CuMgAlTe3 (space group Cc, monoclinic) was studied in r²SCAN+rVV10, where its volume equals 29.1 Å³/atom. Within DFT-r2SCAN, WRuIr2 (space group P4/mmm, tetragonal) is found to have a volume of 14.3 Å³/atom. SrAgAl (space group Pnnm) was studied in DFT-r2SCAN, where its volume equals 25.2 Å³/atom. CuC (space group Cmcm) was studied in r²SCAN+rVV10, where its volume equals 10.6 Å³/atom. Within r²SCAN+U, Mg11V5O16 (space group R-3m, rhombohedral) is found to have a volume of 9.5 Å³/atom. MnIr4Ge (space group P-3m1) was studied in DFT-r2SCAN, where its volume equals 14.2 Å³/atom. Within DFT-r2SCAN, HfN (space group P63/mmc) is found to have a volume of 11.6 Å³/atom. Experiment gives HfN (Fm-3m) a volume of 11.53 Å³/atom (diffraction). BPTeSe3 (space group P1, triclinic) was studied in r²SCAN+rVV10, where its volume equals 23.9 Å³/atom.